DFT results

When K2MgSiS4 (space group I-42m) is calculated with MACE-MPA-0 (machine-learned potential), the mean atomic volume is 24.2 A^3/atom. When ordered Mg0.4Cd0.6S (space group R-3m) (-2% (10-10) biaxial strain) is calculated with r2SCAN, the strain along the (10-10) plane normal is 1.513 %. When YScCu2Ga2 (space group P-3m1) is calculated with vdW-DF-cx, the ΔE_f is -0.53 eV per atom. When ZrAuGe2 (space group P4/nmm) is calculated with r2SCAN+D3(BJ)+SOC, the mean atomic volume is 17.8 A^3/atom. When MgAgCu2 (space group P4/mmm) (on the lattice of MgRhCu2) is calculated with SCAN, the calculated band gap is 0.00 eV. When La2NiZn (space group Fm-3m) is calculated with BLYP, the ΔE_f is -0.34 eV per atom. As measured, unstrained TiB2 (P6/mmm) has a volume of 8.59 Å³/atom (diffraction). We ran PBEsol on AlB2-type titanium diboride (space group P6/mmm) (-0.75% [11-20] uniaxial strain) and found that its mean atomic volume is 8.3 A^3/atom. We ran r2SCAN+D3(BJ) on SrAlInSnO6 (space group R3) (-2% (11-20) biaxial strain) and found that its calculated band gap is 3.59 eV.